Task: estimate the PBE result for wurtzite magnesium telluride (remark: without LO-TO splitting).
Answer: highest phonon wavenumber at q = 0 (without LO–TO splitting) 254 cm-1

As measured, Ge3N4 (Fd-3m) has a highest zone-centre phonon of 856 cm⁻¹ (powder, Raman spectroscopy).
Task: estimate the PBE result for gamma-germanium nitride (remark: without LO-TO splitting).
Answer: highest phonon wavenumber at q = 0 (without LO–TO splitting) 795 cm-1

Task: estimate the MACE-MPA-0+D3(BJ) (machine-learned potential) result for barium zirconium tin oxide (Ba2ZrSnO6) [No. 123] (remark: without LO-TO splitting).
Answer: highest phonon wavenumber at q = 0 (without LO–TO splitting) 709 cm-1

Q: What does r2SCAN give for lutetium yttrium scandium oxide (LuYSc2O6) [No. 44] (remark: without LO-TO splitting)?
A: The highest phonon wavenumber at q = 0 (without LO–TO splitting) is 704 cm-1.